Simulation summary

Task: estimate the HSEsol result for the rock salt lead(II) selenide(110) surface (Fm-3m) (4.3 Å film).
Answer: computed Eg 2.13 eV
Measurements on bulk PbSe (halite, Fm-3m) find a band gap of 0.27 eV.

Task: estimate the DFT-PBE result for the CsLaCdN2(100) surface (Cmc21) (7.4 Å film).
Answer: EA 1.54 eV

Task: estimate the DFT-PBEsol result for the FeNiB2(010) surface (P21/m) (6.0 Å film) (remark: doubtful).
Answer: density of electronic states g(E) within roughly 0.2 eV on either side of the Fermi level 0.493 states/eV per atom

Q: What does PET-OMat-S (machine-learned potential) give for CdSnSb2 (R3m)?
A: The atomic volume is 36.4 Å³ per atom.

Q: What does DFT-PBEsol give for the (11-20) surface plane of LiGaS2 (lithium gallium sulfide) (P3m1) (15.2 Å film)?
A: The E_surf is 0.25 J/m2.

Task: estimate the rev-vdW-DF2 result for a neutral vacant S site (Va_S) in NbWS2Te2 (P-6m2) (24-atom cell, from the pure elements) (remark: doubtful: it includes the strain energy of another functional's geometry).
Answer: energy of formation 3.20 eV

Task: estimate the WC result for the Li2Mg4CoAu(11-20) surface (R-3m) (4.5 Å film).
Answer: electron work function 3.15 eV

Task: estimate the PET-OMat-S (machine-learned potential) result for Hf2RuNi (P4/mmm).
Answer: bulk modulus K 167 GPa

Q: What does revPBE give for the Fe4Ni(100) surface (C2/m) (17.2 Å film)?
A: The density of electronic states g(E) within roughly 0.2 eV on either side of the Fermi level is 0.936 states/eV per atom, the spin polarization near the Fermi level is -48.35 % and the largest local magnetic moment (spin contribution) is 2.935 μB.

Task: estimate the BLYP result for the (010) surface plane of demicheleite-(I) (bismuth sulfide iodide) (6.3 Å film).
Answer: E_vac − E_VBM 5.10 eV
Measurements on BiSI (Pnma) find an ionisation energy of 6.1 eV (approximate, BiOI contamination on sample surface).

Task: estimate the DFT-PBEsol result for the PdCoO2 delafossite(11-20) surface (4.2 Å film).
Answer: electron work function 4.74 eV
When PdCoO2 (R-3m) is measured, the work function is 7.8 eV (single crystal, (0001) face, scanning tunnelling microscopy).

Q: What does DFT-PBEsol give for the (110) surface of BeCo (Pm-3m) (9.2 Å film)?
A: The magnetic moment per atom is 0.26 μB/atom.

Q: What does DFT (LDA) give for Nb substituting for Ti in rock-salt TiN (Fm-3m) (1 in 16)?
A: The density of electronic states g(E) within roughly 0.4 eV on either side of the Fermi level is 0.416 states/eV per atom.

Q: What does DFT (LDA) give for S substituting for Sb (site 2 of 4) in In3GaSb4 (Cm) (25% S)?
A: The computed electronic gap between occupied and empty levels is 0.000 eV.

Task: estimate the PET-OMat-S (machine-learned potential) result for Ga2AlB2P5 (R3m).
Answer: atomic volume 17.0 Å³ per atom

Q: What does DFT-PBE give for a substitutional Al impurity at the Mn site (Al_Mn) in a sheet of MnBi2Te4 (1 in 4)?
A: The electron work function is 4.21 eV.